First-principles data

1. rhombohedral hafnium ditelluride (space group R-3m, #166): optB86b-vdW lowest optical phonon at the zone centre (negative if imaginary) 90.54 cm⁻¹
2. orthorhombic ordered Ga₀.₂Al₀.₈N (space group Imm2, #44), uniaxial strain ∥ [100]: -0.5%: DFT-r2SCAN volume 10.6 Å³/atom
3. monoclinic aluminum niobate (space group P2/c, #13): MACE-MPA-0+D3(BJ) (machine-learned potential) lowest optical phonon at the zone centre (negative if imaginary) 143.1 cm⁻¹
4. hexagonal NSbTi₂ (space group P6₃/mmc, #194): DFT-PBEsol density of states within about 0.2 eV of the Fermi level 0.514 states/eV per atom
5. trigonal Be₃S₃SeZn (space group P3m1, #156): MACE-MPA-0 (machine-learned potential) bulk modulus 82 GPa
6. orthorhombic tantalum pentoxide (space group Cmmm, #65): r²SCAN+D3(BJ)-ATM volume 13.8 Å³/atom; vs measured: Ta2O5 (Pmmm): volume 12.73 Å³/atom (diffraction)
7. Ca3Mg (space group P-6m2): BEEF-vdW volume 38.5 Å³/atom
8. GdCuOSe (space group P4/nmm): MACE-MPA-0 (machine-learned potential) volume 17.2 Å³/atom
9. trigonal ordered AlAs₀.₅Sb₀.₅ (space group P3m1, #156): DFT-PBEsol elastic Debye temperature 316.0 K
10. Nb2Pd3 (space group Immm), +3% uniaxial strain along [010], other dimensions held: OFR2 theoretical band gap 0.00 eV
11. SrCaZnS3 (space group C2/c): DFT-HSE06 theoretical band gap 3.19 eV
12. antiperovskite AuCa₃N, uniaxial strain ∥ [001]: -1.2%: DFT-HSE06 lowest optical phonon at the zone centre (negative if imaginary) 71.99 cm⁻¹
13. trigonal MgSe₂Te₄Zn₅ (space group P3m1, #156): DD-RSH-CAM theoretical band gap 2.14 eV
14. orthorhombic AlAsInP (space group Pmm2, #25), under biaxial strain of +3% in the (001) plane: DFT-r2SCAN lattice constant a 4.193 Å, lattice constant b 4.221 Å, lattice constant c 5.605 Å, density 4.147 g/cm³, mean distance to the nearest neighbour 2.481 Å, shortest distance from P to its first shell of neighbours 2.430 Å
15. triclinic Sb₂Se₅Sn (space group P1, #1), -2.4% equibiaxial strain in (001), other strain components zero: r²SCAN+D3(BJ) theoretical smallest direct gap 1.663 eV
16. Cs2Na2Mg4As3P (space group I4mm), at 4 GPa: DFT-PBEsol (remark: without LO-TO splitting) top optical phonon 367 cm-1